Simulation summary

| formula | symmetry | case | theory | remark | result | measured |
|---|---|---|---|---|---|---|
| Cs1 Ga3 Te3 Th3 | C2/m | (001) face | r2SCAN+rVV10 | - | work function 1.13 eV | - |
| SrLaCuSe3 | Pnma | - | r2SCAN+rVV10 | - | mean surface energy of the equilibrium shape 0.65 J/m²; share of the equilibrium shape on its main form of face 35 %; flatness of the equilibrium shape 1.02; elongation of the equilibrium shape 1.15; sphericity of the equilibrium shape 0.90; formation energy of a 5 nm particle -1.697 eV per atom | - |
| filled skutterudite BaIr4As12 | - | - | r2SCAN+rVV10 | - | density 9.38 g/cm³; energy above competing phases 55 meV/atom; cohesive energy 4.63 eV/atom; states at Fermi level 0.55 per eV per atom | - |
| Li1 Na14 | P42/mnm | (100) face | r²SCAN | - | work function 2.74 eV | - |
| KSr2LaGe2Se2S6 | P21/m | - | GGA-PBEsol | - | density 3.91 g/cm³; energy above competing phases 12 meV/atom | - |
| Ba11Bi4Te5 | Cc | - | HSE | - | calculated least direct gap 1.61 eV; calculated band gap with spin-orbit coupling 1.16 eV | - |
| F3 K1 Sn1 | P-1 | - | HSE | - | calculated band gap 4.14 eV | - |
| As2 Y1 Zr1 | R-3m | - | GGA-PBEsol | - | volume 21.5 Å³/atom | - |
| Ba1 I2 O1 Sr1 | C2/m | - | r2SCAN+U, at the ground state's structure | - | estimated depth of Ce³⁺'s 5d level below the conduction band 0.74 eV | - |
| ScCrO3 | Pnma | - | r²SCAN | - | formation energy -3.14 eV/atom | - |
| Be1 Ga2 N4 Si1 | I-4 | (112) face | r²SCAN | may be polar | surface energy 2.67 J/m2 | - |
| Mg2Ni3Pt | Cmcm | - | r²SCAN | - | shear modulus 59 GPa; Young's modulus 154 GPa | - |
| Mg2ZnBeTe4 | I-4 | Li on Mg's site | r2SCAN, against HSE06's band edges | - | dopant acceptor level above the valence-band top 0.41 eV; defect's deepest level, from the nearer band edge 0.41 eV | - |
| Ba2 In2 Se6 Sr1 | C2/m | (201) face | r2SCAN+rVV10 | - | ionization potential 5.50 eV | - |
| CrO3 | Ama2 | - | r2SCAN+rVV10 | - | volume 13.7 Å³/atom | volume 14.71 Å³/atom (diffraction) |
| RbYGeO4 | Pnma | (010) surface | r2SCAN+rVV10 | - | ionization potential 5.57 eV | - |